HfMo₂Se₈ (P-3m1) by rev-vdW-DF2 → volume 28.1 Å³ per atom
Mg₃La₃Pt₂Ni (P-62m) by DFT-PBEsol → volume 22.4 Å³ per atom
NiPtIn3 (P2/m) by DFT-PBEsol → volume 18.7 Å³ per atom
Hf₂Co₃Si₄ (P-3m1) by AM05 → volume 14.7 Å³ per atom
ScPd₄ZnGa₂ (I-4m2) by DFT (r2SCAN) → volume 15.1 Å³ per atom
NbSi₂ (niobium disilicide) (Cmcm) by r²SCAN+rVV10 → volume 14.9 Å³ per atom; vs measured: NbSi2 (P6222): volume = 14.60 Å³/atom (diffraction)
CaMg5ZnCu (C2/c) by DFT-PBEsol → volume 21.7 Å³ per atom
MgCd3 (Pmmn) by PET-MAD-S 1.6 (machine-learned potential) → volume 20.9 Å³ per atom; vs measured: MgCd3 (P63/mmc): volume = 21.22 Å³/atom (diffraction)